DFT results

1. YScGaBr (P3m1): r2SCAN meta-GGA volume 27.4 Å³ per atom
2. CaRhGe (P4/nmm): DFT (PBEsol) volume 19.8 Å³ per atom
3. BaNiGe (Pnma): r2SCAN meta-GGA volume 26.3 Å³ per atom [experiment: volume = 25.03 Å³/atom (293 K, diffraction)]
4. MgCuSb (Pnma): r2SCAN meta-GGA volume 19.5 Å³ per atom [experiment: MgCuSb (F-43m): volume = 19.55 Å³/atom (diffraction)]
5. Ca2HgN2 (I4/mmm): r2SCAN+rVV10 volume 16.9 Å³ per atom
6. LaGdAc2O6 (Pm): r2SCAN meta-GGA volume 16.9 Å³ per atom
7. CsSiHSe (C2/m): r2SCAN+rVV10 volume 26.1 Å³ per atom
8. ScBeCH (P3m1): r2SCAN meta-GGA volume 8.0 Å³ per atom
9. NaCl-type LuS: r2SCAN+rVV10 volume 19.1 Å³ per atom [experiment: volume = 18.82 Å³/atom (diffraction)]
10. HoPdCu4 (Cmmm): r2SCAN meta-GGA volume 14.9 Å³ per atom
11. UAu4Zn2 (I4/mmm): r2SCAN meta-GGA volume 18.4 Å³ per atom
12. K4Na5Lu9O18 (P-3m1): r2SCAN meta-GGA volume 14.1 Å³ per atom
13. PdCuH (P4/mmm): r2SCAN+rVV10 volume 9.6 Å³ per atom
14. InSiAsO6 (P312): r2SCAN meta-GGA volume 10.0 Å³ per atom
15. NiCuZn (P3112): r2SCAN meta-GGA volume 11.6 Å³ per atom
16. ScAu2Sn (Fm-3m): r2SCAN meta-GGA volume 19.6 Å³ per atom
17. CuAlSnSe4 (I-4): r2SCAN+rVV10 volume 24.6 Å³ per atom
18. Zr2TlN MAX phase: r2SCAN+rVV10 volume 17.5 Å³ per atom
19. Cs2S2O3·H2O (C2/m): r2SCAN+rVV10 volume 17.6 Å³ per atom
20. K2SnCl6 (R-3): r2SCAN+rVV10 volume 26.9 Å³ per atom [experiment: K2SnCl6 (P4/mnc): volume = 27.61 Å³/atom (diffraction)]
21. LaNi2Cu3 (P6/mmm): r2SCAN meta-GGA volume 14.7 Å³ per atom
22. MgZrCu2Sn2 (P-4m2): r2SCAN meta-GGA volume 19.8 Å³ per atom
23. YCoC2 (Amm2): r2SCAN meta-GGA volume 11.9 Å³ per atom
24. half-Heusler GdNiSb: r2SCAN meta-GGA volume 21.6 Å³ per atom
25. Y2MoN3 (Immm): r2SCAN meta-GGA volume 13.6 Å³ per atom
26. 2H-CuScO2 (P63/mmc): HSE06 hybrid DFT volume 12.8 Å³ per atom [experiment: volume = 12.77 Å³/atom (100 K, diffraction)]
27. Ra2Pd2PtTl (Cm): r2SCAN meta-GGA volume 28.9 Å³ per atom
28. BaFeO3 (R3m): r2SCAN+U volume 13.2 Å³ per atom [experiment: volume = 13.08 Å³/atom (293 K, diffraction)]
29. SrCd2Br6 (Pbcn): rev-vdW-DF2 volume 30.1 Å³ per atom
30. phenacite-type Ge3N4: r2SCAN+rVV10 volume 12.3 Å³ per atom
31. ScHfF7 (P42mc): r2SCAN meta-GGA volume 14.1 Å³ per atom
32. KLaBe4N4 (P4/mcc): r2SCAN meta-GGA volume 11.9 Å³ per atom